[EAM (force field)] face-centered cubic copper: V/N = 11.8 Å³ per atom; vs lab value: volume = 11.83 Å³/atom (diffraction)
[optB88-vdW] TaSe2 (space group P63/mmc): V/N = 23.0 Å³ per atom; vs lab value: volume = 21.58 Å³/atom (diffraction)
[GGA-PBEsol] Ru2Rh (space group C2/m): V/N = 13.4 Å³ per atom
[PET-OMAD-S (machine-learned potential)] HgGeSe2 (space group Pmn2_1): V/N = 23.8 Å³ per atom
[r²SCAN+D3(BJ)] ZnTiAs2S8 (space group C2): V/N = 22.3 Å³ per atom
[EAM (force field)] eta2-AlCu (space group C2/m): V/N = 13.4 Å³ per atom; vs lab value: volume = 14.03 Å³/atom (diffraction)
[PET-OMat-S (machine-learned potential)] Fe3Co (space group Pmma): V/N = 11.5 Å³ per atom
[PBE+D3] Al4PSbAs2 (space group Cm): V/N = 23.9 Å³ per atom
[SevenNet-0 (machine-learned potential)] Rh2CdPbGe2 (space group Cm): V/N = 18.7 Å³ per atom
[PET-OMat-S (machine-learned potential)] fluorite cadmium(II) fluoride: V/N = 13.8 Å³ per atom; vs lab value: volume = 13.03 Å³/atom (diffraction)
[SevenNet-0+D3(BJ) (machine-learned potential)] B1 magnesia: V/N = 9.3 Å³ per atom; vs lab value: volume = 9.35 Å³/atom (300 K, diffraction)
[DFT-LDA] In2GaAl3N6 (space group P31m): V/N = 12.0 Å³ per atom